Simulation summary

hybrid DFT (HSE06) run on LiBaSr3B3N6 in R-3m, #166 finished: lattice constant a = 10.47 Å, lattice constant c = 6.761 Å, density = 4.060 g/cm³, mean distance to the nearest neighbour = 1.813 Å
DFT (r2SCAN) run on Ti2CoAu in P4/mmm finished: lattice constant a = 2.970 Å, lattice constant c = 6.868 Å, density = 9.634 g/cm³, mean distance to the nearest neighbour = 2.651 Å
hybrid DFT (HSE06) run on Sr2HfTiO6 in P4/mmm, at 7.5 GPa finished: lattice constant a = 3.969 Å, lattice constant c = 7.870 Å, density = 6.665 g/cm³, mean distance to the nearest neighbour = 2.106 Å, shortest distance from Sr to its first shell of neighbours = 2.733 Å, longest distance from Sr to its first shell of neighbours = 2.857 Å
DFT (r2SCAN) run on CoNi3Ge2 in P4mm, #99, under biaxial strain of +1.6% in the (001) plane finished: lattice constant a = 3.506 Å, lattice constant c = 5.926 Å, density = 8.669 g/cm³, mean distance to the nearest neighbour = 2.309 Å, shortest distance from Co to its first shell of neighbours = 2.276 Å, longest distance from Co to its first shell of neighbours = 2.708 Å
DFT (r2SCAN) run on NbSn2 in Fddd, #70, under an applied pressure of 1 GPa finished: lattice constant a = 5.670 Å, lattice constant b = 9.861 Å, lattice constant c = 19.15 Å, density = 8.198 g/cm³, mean distance to the nearest neighbour = 2.885 Å, shortest distance from Sn to its first shell of neighbours = 2.862 Å [experiment: NbSn2 (Fddd): a = 5.626, b = 9.874, c = 19.116 Å (diffraction, on the paper's own axes); NbSn2 (Fddd) at ambient pressure: density = 8.08 g/cm³]
r2SCAN+D3(BJ) run on HfTaSnTe6 in P3m1, #156, -1.5% [1-100] uniaxial strain finished: lattice constant a = 3.891 Å, lattice constant c = 20.39 Å, density = 7.652 g/cm³, mean distance to the nearest neighbour = 2.860 Å, shortest distance from Te to its first shell of neighbours = 2.823 Å, longest distance from Te to its first shell of neighbours = 2.905 Å
r2SCAN+D3(BJ) run on HfPt3Se6Te2 in P3m1, #156 finished: lattice constant a = 3.808 Å, lattice constant c = 22.18 Å, density = 8.898 g/cm³, mean distance to the nearest neighbour = 2.592 Å
DFT (r2SCAN) run on Co3Pt2PdNi2 in Pmmm, #47, +1.2% [001] uniaxial strain finished: lattice constant a = 3.626 Å, lattice constant b = 3.683 Å, lattice constant c = 7.603 Å, density = 12.93 g/cm³, mean distance to the nearest neighbour = 2.570 Å, shortest distance from Pt to its first shell of neighbours = 2.565 Å
DFT (r2SCAN) run on ZrTiIr4Cu2 in P4/mmm, #123, under an applied pressure of 8 GPa finished: lattice constant a = 3.929 Å, lattice constant c = 14.50 Å, density = 15.36 g/cm³, mean distance to the nearest neighbour = 2.654 Å, shortest distance from Cu to its first shell of neighbours = 2.618 Å, longest distance from Cu to its first shell of neighbours = 2.778 Å
hybrid DFT (HSE06) run on Cd4SnSiO8 in P2/m, #10 finished: lattice constant a = 5.534 Å, lattice constant b = 3.073 Å, lattice constant c = 9.780 Å, density = 7.239 g/cm³, mean distance to the nearest neighbour = 2.032 Å, β of the conventional cell = 92.23 °
DFT (r2SCAN) run on diboron trioxide-I finished: lattice constant a = 4.346 Å, lattice constant c = 8.355 Å, density = 2.537 g/cm³, mean distance to the nearest neighbour = 1.368 Å [experiment: a = 4.33, c = 8.32 Å (hexagonal), density = 2.56 g/cm³ (B2O3-I (hexagonal))]
r2SCAN+D3(BJ) run on C6H18B3Cl6N3Si3 in R3c finished: lattice constant a = 16.80 Å, lattice constant c = 12.19 Å, density = 1.545 g/cm³, mean distance to the nearest neighbour = 1.314 Å [experiment: a = 17.138, c = 12.587 Å (diffraction)]
r2SCAN+rVV10 run on ZrHfSe2Te2 in P2/m finished: lattice constant a = 6.592 Å, lattice constant b = 3.873 Å, lattice constant c = 6.688 Å, density = 6.651 g/cm³, mean distance to the nearest neighbour = 2.744 Å, β of the conventional cell = 93.16 °
rev-vdW-DF2 run on RbMnAs in P4/nmm, #129 (remark: doubtful: this method may have relaxed the cell to another structure than the given one) finished: lattice constant a = 4.101 Å, lattice constant c = 10.93 Å, density = 3.891 g/cm³, mean distance to the nearest neighbour = 2.796 Å [experiment: a = 4.426 Å (288.3 K, neutron powder diffraction)]
r2SCAN+D3(BJ) run on Pt5SSe8Te in P3m1, #156, under biaxial strain of +0.75% in the (0001) plane finished: lattice constant a = 3.773 Å, lattice constant c = 25.54 Å, density = 9.321 g/cm³, mean distance to the nearest neighbour = 2.523 Å, shortest distance from Pt to its first shell of neighbours = 2.457 Å, longest distance from Pt to its first shell of neighbours = 2.620 Å
HSE06+D3 run on InSiS3 in P-31m, #162, +3% [1-100] uniaxial strain finished: lattice constant a = 6.316 Å, lattice constant c = 6.680 Å, density = 3.511 g/cm³, mean distance to the nearest neighbour = 2.233 Å, shortest distance from Si to its first shell of neighbours = 2.125 Å, longest distance from Si to its first shell of neighbours = 2.242 Å